DFT results

Task: estimate the r2SCAN+D3(BJ) result for Sb4S3Se3 (Pm).
Answer: lattice parameter a 11.36 Å, unit cell dimension b 3.912 Å, lattice constant c 11.72 Å, volumetric mass density 5.229 g/cc, mean nearest-neighbour (NN) spacing 2.570 Å and conventional-cell β 91.68 °

Task: estimate the MACE-MPA-0 (machine-learned potential) result for Mn6RuPtN2 (P4/mmm) (+1.5% biaxial strain in the (001) plane).
Answer: energy difference ΔE with respect to the unstrained lattice 4.053 meV/atom and average in-plane normal stress (+ tensile, − compressive) 3.688 GPa

Task: estimate the MACE-MPA-0 (machine-learned potential) result for hexagonal VSi2.
Answer: mean atomic volume 12.6 Å³ per atom
In the lab, it shows a volume of 12.82 Å³/atom (diffraction).

Q: What does DFT-PBE give for Na4SnO4 (P-1) ([001] axis strained uniaxially by +1%)?
A: The lattice parameter a is 5.937 Å, the unit cell dimension b is 5.948 Å, the lattice constant c is 9.060 Å, the volumetric mass density is 3.241 g/cc, the mean nearest-neighbour (NN) spacing is 2.155 Å and the shortest O–X distance (X in the first shell) is 1.971 Å.

Task: estimate the DFT-PBEsol result for AgCu4NiSn2 (R3m).
Answer: lattice parameter a 4.325 Å, lattice constant c 21.31 Å, volumetric mass density 9.498 g/cc, mean nearest-neighbour (NN) spacing 2.571 Å, shortest Ni–X distance (X in the first shell) 2.483 Å and distance from Ni to its farthest first-shell neighbor 2.643 Å

Q: What does PET-OMAD-S+D3(BJ) (machine-learned potential) give for CuTe2I (P21/c) (remark: doubtful: it relaxed to a cell whose proportions differ from the given one's by over 8%)?
A: The mean atomic volume is 26.5 Å³ per atom.
In the lab, it shows a volume of 30.99 Å³/atom (diffraction).

Task: estimate the GFN1-xTB (tight binding) result for SnGe6Si (R3m) ((11-20)-plane biaxial strain: +2%).
Answer: mean atomic volume 25.6 Å³ per atom

Q: What does rev-vdW-DF2 give for GeSnS2 (P4mm)?
A: The calculated energy gap is 0.27 eV.

Q: What does DFT (LDA) give for CaHf2O5 (Cmcm)?
A: The mean atomic volume is 13.9 Å³ per atom.

Task: estimate the TASK result for gamma-GaSe (R3m) (-1.5% biaxial strain in the (0001) plane).
Answer: calculated energy gap 2.11 eV
Measurements on unstrained GaSe (R3m) find a band gap of 2.0 eV.

Task: estimate the DFT (LDA) result for HgCdTe2 (R3m).
Answer: mean atomic volume 34.3 Å³ per atom

Q: What does PET-OMat-S (machine-learned potential) give for Ge2Sc2Te5 (P-3m1) (ordering with P-3m1 symmetry, 14% of pairs unlike) (remark: doubtful: it includes the strain energy of another functional's geometry)?
A: The energy measured from that of the P-3m1 ordering with an unlike-pair fraction of 29% is -27.37 meV/atom.

Task: estimate the PBEsol+SOC result for a two-dimensional structure of NbTe2.
Answer: work function φ 5.05 eV

Q: What does TPSS give for ZrCo6Si6 (P6/mmm)?
A: The mean density of states in a window of roughly ±0.4 eV centred on EF is 0.590 states/eV per atom.

Task: estimate the rev-vdW-DF2 result for Pd2AuIn2 (P3m1).
Answer: calculated energy gap 0.00 eV

Q: What does DFT-PBE give for PbSb2P2I2 (R3m)?
A: The mean density of states in a window of roughly ±0.2 eV centred on EF is 0.577 states/eV per atom.

Q: What does PET-OMat-S (machine-learned potential) give for cubic RbCdF3 (+0.75% [001]/[110] shear strain)?
A: The energy difference ΔE with respect to the unstrained lattice is 0.057 meV/atom and the shearing stress is 0.129 GPa.

Q: What does DFT (LDA) give for SnGe (R-3m) ((0001)-plane biaxial strain: +3%) (remark: doubtful: the k-mesh, or the interpolation on it, may be too coarse)?
A: The mean density of states in a window of roughly ±0.2 eV centred on EF is 0.071 states/eV per atom.

Task: estimate the DFT-PBEsol result for Mo6InSe8 Chevrel phase ((0001)-plane biaxial strain: +2%).
Answer: mean density of states in a window of roughly ±0.4 eV centred on EF 0.566 states/eV per atom, energy difference ΔE with respect to the unstrained lattice 4.238 meV/atom and average in-plane normal stress (+ tensile, − compressive) 1.671 GPa

Q: What does CHGNet 0.3.0 (machine-learned potential) give for In2Si2O7 (C2/m) ((001)-plane biaxial strain: +2%)?
A: The energy difference ΔE with respect to the unstrained lattice is 4.805 meV/atom and the average in-plane normal stress (+ tensile, − compressive) is 2.992 GPa.

Q: What does rev-vdW-DF2 give for PbS (P63/mmc) (NiAs-type starting geometry)?
A: The mean atomic volume is 26.8 Å³ per atom.
When PbS (Fm-3m) is measured, the volume is 26.15 Å³/atom (diffraction).

Q: What does DFT (r2SCAN) give for NbZrMo2Si8 (Amm2)?
A: The mean density of states in a window of roughly ±0.4 eV centred on EF is 0.380 states/eV per atom.

Task: estimate the MACE-MPA-0 (machine-learned potential) result for SiGe9 (R3m).
Answer: lowest zone-centre optic mode frequency (negative when imaginary) 49.03 1/cm

Task: estimate the DFT (r2SCAN) result for Zn3In2S6 (P3m1) (remark: doubtful: it includes the strain energy of another functional's geometry).
Answer: formation energy -0.83 eV per atom

Q: What does AM05 give for Ta2Cu (P4/mmm)?
A: The calculated energy gap is 0.00 eV.

Task: estimate the optB88-vdW+U result for SnZnO2 (Pm) (at 6 GPa).
Answer: calculated energy gap 0.00 eV

Task: estimate the DFT (r2SCAN) result for Cs2PbSnBr6 (Fm-3m) (+1.6% uniaxial strain along [001]).
Answer: volumetric mass density 4.319 g/cc, mean nearest-neighbour (NN) spacing 3.171 Å, shortest Cs–X distance (X in the first shell) 4.151 Å, distance from Cs to its farthest first-shell neighbor 4.188 Å and mean transverse normal strain -0.197 %

Task: estimate the DFT-PBEsol result for Ni3S4 (Fd-3m).
Answer: mean density of states in a window of roughly ±0.4 eV centred on EF 0.613 states/eV per atom

Task: estimate the GLLB-SC result for InGa2N3 (P3m1) (+3% biaxial strain in the (0001) plane).
Answer: CBM effective mass 0.11 m_0

Q: What does GLLB-SC give for BaCa2S3 (P-3m1)?
A: The CBM effective mass is 0.46 m_0.

Task: estimate the DFT-PBE result for ScInO3 (R3c) ((0001)-plane biaxial strain: -4.5%).
Answer: lowest zone-centre optic mode frequency (negative when imaginary) 137.8 1/cm

Task: estimate the PET-OMat-S (machine-learned potential) result for TaBi2SbO10 (P4mm).
Answer: mean atomic volume 21.5 Å³ per atom